DFT results

r²SCAN predicts that wurtzite gallium(III) phosphide (under 0.5 GPa) has a unit cell dimension a of 3.835 angstrom, a c-axis lattice parameter of 6.326 angstrom, a density ρ of 4.151 g/cm3, an average nearest-neighbor distance of 2.354 angstrom, a shortest center-to-vertex distance in the Ga coordination polyhedron of 2.354 angstrom and a longest Ga–neighbour distance in the first coordination sphere of 2.364 angstrom. Experiment gives GaP (P63mc) a = 3.839, c = 6.34 Å (nanostructure, powder X-ray diffraction). Experiment gives GaP (cubic -43m, F-43m) at ambient pressure a density of 4130 kg/m³.
r²SCAN predicts that orthorhombic ordered Cs0.2Rb0.8I0.2Cl0.8 in Imm2, orthorhombic has an E_f of -2.14 eV per atom.
HSE gives ZrNbSi in Ima2 a DOS near EF (about ±0.2 eV) of 0.498 states/eV per atom.
r²SCAN+D3(BJ) predicts that LiO2Cl in Cmcm (at 1 GPa) has a volume per atom of 13.0 A^3/atom. In experiments on LiO2Cl (P42/ncm) at ambient pressure, the volume is 14.35 Å³/atom (293 K, diffraction).
rSCAN predicts that rhombohedral ordered In0.5Ga1.5O3 in R-3, rhombohedral (at the lattice parameters of InAl3O6) has a theoretical bandgap of 3.62 eV. Measurements on In0.5Ga1.5O3 (alloy) find a band gap of 4.55 eV (PLD film).
GGA-PBEsol predicts that monoclinic InSn3C3N in Pm, monoclinic has a CBM effective mass of 0.07 m_e.
PET-MAD-S 1.6 (machine-learned potential) predicts that trigonal Ti3VAl2N2 in P3m1, trigonal has a C44 of 135.3 GPa, a νH of 0.176, a vL (polycrystal) of 8.073 km/s, a vt (polycrystal) of 5.062 km/s and a Debye temperature from elastic constants of 711.0 K.
optPBE-vdW gives rhombohedral Al4BP4Sb in R3m, rhombohedral (under 3 GPa) a volume per atom of 20.1 A^3/atom.